First-principles data

* rhombohedral Sn2AsI (R-3m, rhombohedral), at 6 GPa: vdW-DF-cx mean atomic volume 26.8 A^3/atom
* LiCo2S2O2 (Cm), +1.6% biaxial strain in the (001) plane: PBEsol unit-cell parameter a 10.45 Å, lattice parameter b 6.158 Å, unit-cell parameter c 6.303 Å, D_calc 4.427 g/cm3, average nearest-neighbor distance ⟨dNN⟩ 1.975 Å, d_min(S–first shell) 2.181 Å
* tetragonal Fe2BaS4 (I4/m, tetragonal): LDA mean atomic volume 18.7 A^3/atom
* orthorhombic TiO2 (C222_1, orthorhombic): HSEsol calculated lowest direct bandgap 4.822 eV; vs lab value: TiO2 (anatase, I41/amd): smallest direct gap = 3.98 eV (experiment quoted from earlier work)
* In2SeS (P-6m2): PBE+D4 mh* (harmonic average over directions) 0.141 m_e, polycrystalline shear modulus in the Voigt-Reuss-Hill approximation 17.05 GPa, Young's modulus E in the Hill approximation 43.21 GPa, elastic tensor component C11 70.28 GPa, elastic tensor component C12 24.90 GPa
* GaLiSSe, free-standing 2D crystal, on the lattice of InGaSSe: PBE+D4 calculated lowest direct bandgap 0.293 eV
* GdNi (Cmcm), -3.6% uniaxial strain along [001], other dimensions held: PBE DOS near EF (about ±0.2 eV) 0.778 states/eV per atom, mean magnitude of the group velocity on the Fermi surface 3.762 10⁵ m/s, DOS spin polarization near EF 1.87 %, largest atomic spin magnetic moment 6.853 Bohr magnetons, total energy per atom referenced to zero strain 9.206 meV/atom, applied uniaxial stress (σ > 0 for tension) -3.851 GPa
* Mg4PdO6 (R-3c): r2SCAN mean atomic volume 10.8 A^3/atom
* rhombohedral MnCdTe2 (R3m, rhombohedral): HSE06 (remark: not the ground state) largest atomic spin magnetic moment 4.526 Bohr magnetons
* rhombohedral Mg2PBr (R3m, rhombohedral), on the lattice of Mg2PI: PBE+D3(BJ) bulk elastic modulus 12 GPa
* Ta8CN7 (Pm), -3% uniaxial strain along [100]: r2SCAN DOS near EF (about ±0.4 eV) 0.240 states/eV per atom, total energy per atom referenced to zero strain 10.19 meV/atom, applied uniaxial stress (σ > 0 for tension) -7.958 GPa
* Cu3Au-type PtNi3: PBE DOS near EF (about ±0.2 eV) 1.583 states/eV per atom, mean magnitude of the group velocity on the Fermi surface 2.604 10⁵ m/s, DOS spin polarization near EF -62.23 %, largest atomic spin magnetic moment 0.712 Bohr magnetons
* tetragonal ZnSnO2 (P4mm, tetragonal), at 1.5 GPa: r2SCAN+D3(BJ) unit-cell parameter a 3.853 Å, unit-cell parameter c 12.91 Å, D_calc 5.616 g/cm3, average nearest-neighbor distance ⟨dNN⟩ 2.088 Å, d_min(Sn–first shell) 2.201 Å, longest Sn bond length in the first coordination shell 2.240 Å
* tetragonal Li2AuAsTe4 (P-42m, tetragonal), -2.4% biaxial strain in the (110) plane, other dimensions held: revPBE DOS near EF (about ±0.2 eV) 0.329 states/eV per atom
* tetragonal SbO2 (I4_1/amd, tetragonal): PBEsol D_calc 5.483 g/cm3, average nearest-neighbor distance ⟨dNN⟩ 2.139 Å, unit-cell parameter a 4.119 Å, unit-cell parameter c 10.98 Å, minimum distance from Sb to any other atom 2.139 Å; vs lab value: SbO2 (cervantite, Pna21): density = 6.64 g/cm³ (synthetic)
* tetragonal Ni3Ti4P8 (P-4m2, tetragonal): PBEsol DOS near EF (about ±0.4 eV) 0.455 states/eV per atom
* monoclinic ZnMgGe2O6 (Cm, monoclinic): rigid-ion Morse (force field) polycrystalline shear modulus in the Voigt-Reuss-Hill approximation 66.74 GPa, Young's modulus E in the Hill approximation 169.7 GPa, νH 0.271, longitudinal sound speed in the polycrystalline material 6.506 km/s, transverse wave speed cT in a polycrystalline solid 3.645 km/s, Debye temperature ΘD from the average sound velocity 544.1 K
* trigonal Ag3CsO2 (P-3m1, trigonal), +1.6% biaxial strain in the (0001) plane, other dimensions held: PBE average nearest-neighbor distance ⟨dNN⟩ 2.369 Å, d_min(Cs–first shell) 3.780 Å, longest Cs bond length in the first coordination shell 4.102 Å
* Si2AsP, free-standing 2D crystal, +4% biaxial strain in its plane: LDA (remark: doubtful) ionization potential 5.82 eV
* ReMoTe4, free-standing 2D crystal: PBE vacuum work function 4.36 eV
* rhombohedral FeBiO3 (R3c, rhombohedral), -1% biaxial strain in the (0001) plane: PBEsol (remark: not the ground state) mean atomic volume 11.4 A^3/atom; vs lab value: unstrained FeBiO3 (R3c): volume = 12.48 Å³/atom (diffraction)
* tetragonal NbTiN2 (P4/mmm, tetragonal), +1% uniaxial strain along [110]: rev-vdW-DF2 mean atomic volume 10.3 A^3/atom
* InTaO2 (R-3m), at 15 GPa: PET-OMAD-S (machine-learned potential) mean atomic volume 12.4 A^3/atom
* orthorhombic Al4CuNiIr2 (Cmmm, orthorhombic), +1.2% uniaxial strain along [010]: LDA (VWN) DOS near EF (about ±0.2 eV) 0.320 states/eV per atom